{"compound": "Al(OH)2Cl·2H2O", "space_group": "C2/c", "method": "r²SCAN+rVV10", "remark": "without LO-TO splitting", "highest Γ-point phonon frequency [cm^-1]": 3746}
{"compound": "K6MgBr8", "space_group": "Fm-3m", "method": "r²SCAN+rVV10", "remark": "without LO-TO splitting", "highest Γ-point phonon frequency [cm^-1]": 213}
{"compound": "Cr3InS5", "space_group": "C2/m", "method": "DFT (r2SCAN)", "remark": "has imaginary modes; without LO-TO splitting", "highest Γ-point phonon frequency [cm^-1]": 376}
{"compound": "AgPSe2", "space_group": "P2_12_12_1", "method": "r²SCAN+rVV10", "remark": "without LO-TO splitting", "highest Γ-point phonon frequency [cm^-1]": 381}
{"compound": "Li2ZrN2", "space_group": "P-3m1", "method": "DFT (r2SCAN)", "remark": "without LO-TO splitting", "highest Γ-point phonon frequency [cm^-1]": 639}
{"compound": "Gd2S3-type Sc2O3", "space_group": "Pnma", "method": "DFT (r2SCAN)", "remark": "without LO-TO splitting", "highest Γ-point phonon frequency [cm^-1]": 681, "measured": "Sc2O3 (Ia-3): highest zone-centre phonon = 669 cm⁻¹ (powder, Raman)"}
{"compound": "chalcopyrite magnesium germanium diarsenide", "method": "DFT (r2SCAN)", "remark": "without LO-TO splitting", "highest Γ-point phonon frequency [cm^-1]": 293}
{"compound": "ZnCa2BaF8", "space_group": "P-1", "method": "DFT (r2SCAN)", "remark": "has imaginary modes; without LO-TO splitting", "highest Γ-point phonon frequency [cm^-1]": 485}
{"compound": "potassium hexaiodotechnetate", "space_group": "P2_1/c", "method": "r²SCAN+rVV10", "remark": "without LO-TO splitting", "highest Γ-point phonon frequency [cm^-1]": 189}
{"compound": "La2WN4", "space_group": "Fddd", "method": "DFT (r2SCAN)", "remark": "without LO-TO splitting", "highest Γ-point phonon frequency [cm^-1]": 913}
{"compound": "brannerite-type cobalt(II) metavanadate", "method": "PBEsol+U", "remark": "without LO-TO splitting", "highest Γ-point phonon frequency [cm^-1]": 898}
{"compound": "VAlY3S7", "space_group": "P6_3", "method": "DFT (r2SCAN)", "remark": "without LO-TO splitting", "highest Γ-point phonon frequency [cm^-1]": 484}
{"compound": "ZrMn2F8", "space_group": "I-4", "method": "r²SCAN+U", "remark": "without LO-TO splitting", "highest Γ-point phonon frequency [cm^-1]": 596}
{"compound": "magnesium aluminium oxide", "space_group": "P3m1", "method": "DFT (r2SCAN)", "remark": "without LO-TO splitting", "highest Γ-point phonon frequency [cm^-1]": 841, "measured": "MgAl2O4 (cubic spinel, Fd-3m): highest zone-centre phonon = 768 cm⁻¹ (single crystal, confocal Raman)"}
{"compound": "TbFe3(BO3)4", "space_group": "R32", "method": "r²SCAN+U", "remark": "without LO-TO splitting", "highest Γ-point phonon frequency [cm^-1]": 1294}
{"compound": "LaAgW2O8", "space_group": "P-1", "method": "DFT (r2SCAN)", "remark": "without LO-TO splitting", "highest Γ-point phonon frequency [cm^-1]": 896}